DFT results

Crystal; Space group; Case; Method; Result; experimental value
orthorhombic germanium monosulfide; -; ε_biax = +2% in the (100) plane; PBE0@PBE; calculated minimum direct band gap 2.691 eV; unstrained GeS (Pnma): smallest direct gap = 1.59 eV (single crystal, 295 K, photoreflectance)
GdSc3O6; Cm; -; DFT-PBE; maximum spin magnetic moment on a single atom 6.762 μ_B; -
Zr₃C₂N; #162; -; r²SCAN+D3(BJ)-ATM; average DOS within approximately ±0.4 eV of the Fermi level 0.292 states/eV per atom; -
α-quartz beryllium fluoride; -; -; DFT-PBE; frequency of the lowest Γ-point optical mode (negative values denote imaginary frequencies) 85.32 1/cm; -